## PrNiAs in P63/mmc
r²SCAN results
remark: 4f moments left out
net magnetic moment: 0.00 μB per atom

## AgZn2F5 in C2/m
r²SCAN results
net magnetic moment: 0.00 μB per atom

## Ni₃Sn in Pmmn
r²SCAN results
net magnetic moment: 0.00 μB per atom

## Pb₂Ti₃O₈ in Cm
r²SCAN results
net magnetic moment: 0.00 μB per atom

## CaIrO₃ in Cmcm
r²SCAN results
remark: the magnetic order is undecided
net magnetic moment: 0.00 μB per atom
observed: saturation moment per atom = 0.008 μB (polycrystal, 5 K, SQUID magnetometry)

## Mn₃Ga₂Al in Cmmm
r²SCAN results
net magnetic moment: 0.00 μB per atom

## ordered BeGeAs₁.₅P₀.₅ in C2
r²SCAN+rVV10 results
net magnetic moment: 0.00 μB per atom

## CuFe₂Nb₃O₁₂ in P-1
r²SCAN+U results
net magnetic moment: 0.00 μB per atom

## Ag₃SbSe₄ in I-42m
r²SCAN+rVV10 results
net magnetic moment: 0.00 μB per atom

## Mg₇Ga in Fm-3m
r²SCAN results
net magnetic moment: 0.00 μB per atom

## Zr₃Cd₂O in P4₁32
r²SCAN results
remark: the magnetic order is undecided
net magnetic moment: 0.11 μB per atom

## ZrTi3N3 in R3m
r²SCAN results
remark: the magnetic order is undecided
net magnetic moment: 0.00 μB per atom

## Li₂SrAl₂Sn₂ in R-3m
r²SCAN results
net magnetic moment: 0.00 μB per atom

## NaYW2O8 in I-4
r²SCAN results
net magnetic moment: 0.00 μB per atom

## Bi₃TeS₂ in P-3m1
r²SCAN+rVV10 results
net magnetic moment: 0.00 μB per atom

## SrLu₂O₄ in Pnma
r²SCAN results
net magnetic moment: 0.00 μB per atom